DFT results

Formula & Symmetry & System & Theory & Remark & Result & experiment \\
\hline
Co3Si & Pm-3m & - & GGA-PBEsol & - & heat of formation -0.3 eV per atom & - \\
FeMnNi2 & Pmmm & ε = +3% along [001], all other strain components zero & GGA-PBEsol & not the ground state & avg. NN distance rNN 2.448 angstrom; shortest center-to-vertex distance in the Ni coordination polyhedron 2.448 angstrom; longest Ni bond length in the first coordination shell 2.537 angstrom & - \\
Ca2PdAu3In2 & P3m1 & +1% biaxial strain in the (0001) plane & GGA-PBEsol & - & atomic volume 21 A^3/atom & - \\
In5AlP4Sb2 & Cm & +1% uniaxial strain along [010] & r²SCAN & - & atomic volume 28 A^3/atom & - \\
Pt2Pd5 & C2/m & -1% biaxial strain in the (001) plane & EAM (force field) & - & atomic volume 15 A^3/atom & - \\
CoN2Ti2 & I4/mmm & - & HSE & - & calculated band gap Eg 0.0 eV & - \\
Cd2Pb3S5 & I4/mmm & under biaxial strain of +0.75% in the (100) plane & GGA-PBEsol & - & calculated Eg^dir 0.531 eV & - \\
AlNi & R-3m & - & optB88-vdW & - & K0 141 GPa & AlNi (Pm-3m): bulk modulus 158 GPa \\
Ba3O9Ti2Zr & Amm2 & P = 3 GPa & HSE & - & calculated band gap Eg 3.5 eV & - \\
SY & P63/mmc & NiAs-type starting geometry & r²SCAN & - & volumetric mass density 4.641 g/cm^3; avg. NN distance rNN 2.794 angstrom; lattice parameter a 3.802 angstrom; c 6.915 angstrom; smallest separation between any yttrium atom and another atom 2.794 angstrom & SY (Fm-3m): density 4.95 g/cm³ \\
FeO3Si & Pmma & - & PBEsol+DMFT & - & maximum dynamically screened moment of a d shell in the paramagnetic state 3.850 μB; highest instantaneous on-site magnetic moment of the d electrons 3.869 μB & - \\
Al7As3P4 & R3m & - & SevenNet-l3i5 (machine-learned potential) & - & heat of formation -0.6 eV per atom & - \\
F2Na4SrTe2 & P4/mmm & - & r²SCAN+D3(BJ) & - & calculated Eg^dir 1.071 eV & - \\
HfMoNbS6 & R3 & - & HSE & not the ground state; doubtful: it includes the strain energy of another functional's geometry & heat of formation -1.1 eV per atom & - \\
3R-In2S4Zn & - & - & DFT-LDA & - & atomic volume 22 A^3/atom & volume 22.65 Å³/atom (diffraction) \\
As8O8STe3 & P4/mmm & - & r²SCAN & - & calculated band gap Eg 0.0 eV & - \\
10H-ZnS & P63mc & +1.5% shear strain between [11-20] and [1-100] & GGA-PBEsol & - & mh* (harmonic average over directions) 0.433 m0; strain energy 0.467 meV/atom; σ_shear 0.536 GPa & unstrained ZnS (phase not stated): hole mass 0.58 m_e (300 K, zincblende and wurtzite not distinguished) \\
InPd5Zr4 & P4/mmm & - & SevenNet-l3i5 (machine-learned potential) & - & softest optical mode frequency at q = 0 (negative if unstable) 28.90 cm^-1 & - \\
MoO6TiZr & Cm & - & r²SCAN & - & atomic volume 11 A^3/atom & - \\
Ag2CuIn4 & C2/m & P = 2 GPa & r²SCAN & - & longest Cu bond length in the first coordination shell 2.692 angstrom; volumetric strain -2.723 % & - \\
Al5Cu2Ir2Ni & Cm & - & r²SCAN & - & volumetric mass density 8.223 g/cm^3; avg. NN distance rNN 2.453 angstrom; lattice parameter a 11.96 angstrom; b-axis lattice constant 4.141 angstrom; c 6.880 angstrom; cell angle beta (conventional cell) 123.3 degrees & - \\
ZrTiMn2Co2 & P-4m2 & - & PBEsol+DMFT & - & maximum dynamically screened moment of a d shell in the paramagnetic state 0.785 μB; highest instantaneous on-site magnetic moment of the d electrons 2.165 μB; quasiparticle mass enhancement 1.652 & - \\
AsCuLiRb & P21/m & - & DSH & - & calculated band gap Eg 1.8 eV & - \\
CaSnN2 & P4/nmm & - & r²SCANh & - & onset energy of strong light absorption (abs. coeff. 10/μm) 3.260 eV; spectral reflectance at 589 nm 18.99 %; real refractive index (589 nm) 2.545; extinction coefficient at 589 nm 0.002; real refractive index (193 nm) 2.326; extinction coefficient at 193 nm 1.221 & - \\
C10H4N4S4 & P21/c & P = 6 GPa & r²SCAN+D3(BJ) & - & atomic volume 10 A^3/atom & C10H4N4S4 (P21/c) at ambient pressure: volume 13.06 Å³/atom (291 K, diffraction) \\
BiNa3Sb2Sr3 & P-62m & - & GGA-PBEsol & - & softest optical mode frequency at q = 0 (negative if unstable) 64.05 cm^-1 & - \\
tetragonal BMo & - & P = 4 GPa & HSE & - & calculated band gap Eg 0.0 eV & BMo (α, I41/amd) at ambient pressure: band gap 0 eV (metallic, no gap) \\
Ag5CuO2Te & P4/mmm & - & WC & - & calculated band gap Eg 0.0 eV & - \\
Al6AsNP4 & P3m1 & P = 6 GPa & M06-SX & - & calculated Eg^dir 1.227 eV; median energy of optical excitations 6.091 eV & - \\
AuTi & Pm-3m & in the WAu lattice & GGA-PBEsol & - & avg. NN distance rNN 2.770 angstrom; mean distance d_avg of the 8 nearest atoms from the Ti site 2.770 angstrom & - \\
Br2Sn & P-3m1 & in the GeBr2 lattice & BEEF-vdW & - & K0 22 GPa & - \\
CoPt2 & I4/mmm & in the CoCu2 lattice & GGA-PBEsol & - & avg. NN distance rNN 2.450 angstrom; mean distance d_avg of the 12 nearest atoms from the Pt site 2.528 angstrom & - \\